formula & space group & system & observed & method & average volume per atom [Å³ per atom] \\
\hline
C3 Si2 Zr1 & Imm2 & - & - & BEEF-vdW & 12.3 \\
Au1 Ga1 La1 Mg1 & F-43m & - & - & DFT (LDA) & 21.4 \\
Al2 O4 Pb1 & P6$_{3}$22 & - & Al2 O4 Pb1 (P1): volume = 14.14 Å³/atom (diffraction) & DFT-PBEsol & 14.1 \\
ullmannite-type IrSbS & - & - & IrSbS (Pca21): volume = 18.23 Å³/atom (diffraction) & DFT-PBEsol & 18.2 \\
ordered Cd$_{0.5}$Zn$_{0.5}$S$_{0.25}$Se$_{0.75}$ & P3m1 & - & - & MACE-MPA-0 (machine-learned potential) & 25.9 \\
2H-GaP & - & uniaxial strain ∥ [11-20]: +0.8% & unstrained GaP (F-43m): volume = 20.24 Å³/atom (diffraction) & DFT-PBEsol & 20.2 \\
Cs3 La1 S6 Sc2 & Cm & - & - & DFT-r2SCAN & 28.2 \\
Ba1 Si2 & P6/mmm & - & volume = 26.87 Å³/atom (diffraction) & MS-B86bl & 25.0 \\